Computed values

2H-indium monoarsenide, -1.6% uniaxial deformation along [0001] by DFT-HSE06 → calculated direct gap Eg,dir 0.532 eV; vs experimental value: InAs (wurtzite, P63mc): band gap = 0.48 eV (nanostructure, 10 K, polarized photocurrent spectroscopy)
Al3NAs2 (I-4m2, tetragonal), pressurized to 8 GPa by DFT-HSE06 → calculated energy band gap 1.21 eV
Nb2Ta3CN4 (P3m1, trigonal) by DFT-PBEsol → electronic density of states near the Fermi level (within about 0.2 eV) 0.298 states/eV per atom, Hill-averaged shear modulus GH 224.3 GPa, Young's modulus (Voigt–Reuss–Hill average) 551.4 GPa, C11 613.4 GPa, C12 217.0 GPa, C13 143.1 GPa
tetragonal zirconium oxide by PBE0 → calculated energy band gap 6.47 eV; vs experimental value: band gap = 5.8 eV (tetragonal)
Ca3GeO (Imma, orthorhombic), +2.25% equibiaxial strain in (001), other strain components zero by MACE-MPA-0+D3(BJ) (machine-learned potential) → lowest ω_opt(Γ) (< 0 if imaginary) -47.14 cm-1
Cd2Ag2Ba3As4 (P-3m1, trigonal) by DFT-HSE06 → calculated direct gap Eg,dir 0.358 eV, hole effective mass (harmonic mean over directions) 0.109 m_e, Hill-averaged shear modulus GH 31.52 GPa, Young's modulus (Voigt–Reuss–Hill average) 77.76 GPa, C11 103.6 GPa, C12 30.51 GPa
TiBe5 (P6/mmm, hexagonal) by WC+SOC → calculated energy band gap 0.00 eV
Cd2HgSSe2 (P3m1) by DFT-PBEsol → Hill-averaged shear modulus GH 15.38 GPa, Young's modulus (Voigt–Reuss–Hill average) 42.16 GPa, C11 79.86 GPa, C12 43.71 GPa, C13 39.03 GPa, C33 85.55 GPa
D03 GaFe3, pressurized to 2 GPa by DFT-r2SCAN → volume 12.0 Å³/atom; vs experimental value: GaFe3 (Pm-3m) at ambient pressure: volume = 12.67 Å³/atom (diffraction)
CeNI (P4/nmm) by LDA (VWN) → calculated direct gap Eg,dir 1.057 eV
HfLi3NaS4 (P-43m, cubic) by AM05 → volume 24.6 Å³/atom
antiperovskite tetramanganese nitride, uniaxial ε_[001] = +1.5%, ε⊥ = 0 by DFT-HSE06 → calculated energy band gap 0.00 eV